| compound | space group | measured | functional | V/N [Å^3/atom] |
|---|---|---|---|---|
| C2H8N6NiS2 | P2_1/c | volume = 10.35 Å³/atom (293 K, diffraction) | r²SCAN+rVV10 | 9.7 |
| Ti2Ra3O7 | I4/mmm | - | DFT (r2SCAN) | 15.1 |
| CuCsAs | C2/m | - | r²SCAN+rVV10 | 30.4 |
| Sc6AsO12 | R-3 | - | DFT (r2SCAN) | 10.9 |
| PuY2K3O6 | C2/m | - | DFT (r2SCAN) | 16.5 |
| Rh3Ni3Zr2 | Pmmm | - | DFT (r2SCAN) | 14.1 |
| Al2(HPO3)3·4H2O | P21 | - | DFT (r2SCAN) | 9.8 |
| K2NaBAs2 | C2/m | - | r²SCAN+rVV10 | 28.5 |
| MoHoB4 | Pbam | - | DFT (r2SCAN) | 10.5 |
| Mo4InAlC2 | P-6m2 | - | DFT (r2SCAN) | 13.9 |
| CrPd5Au6 | Immm | - | DFT (r2SCAN) | 16.2 |
| Re2Pm5O12 | C2/m | - | DFT (r2SCAN) | 14.2 |